Simulation summary

| Crystal | Space group | Case | measured | Theory | Cell volume per atom [A^3/atom] |
|---|---|---|---|---|---|
| CaPd2Ge2 | I4/mmm | +3% biaxial strain in the (001) plane | - | r2SCAN | 19.2 |
| PbSnPAs | R3m | - | - | RPBE+D3 | 33.8 |
| NaCl-type LiI | - | - | volume 27.00 Å³/atom (diffraction) | PW91 | 27.2 |
| YCo5 | P6/mmm | -1.5% equibiaxial strain in (0001) | unstrained YCo5 (P6/mmm): volume 14.06 Å³/atom (diffraction) | r2SCAN | 13.5 |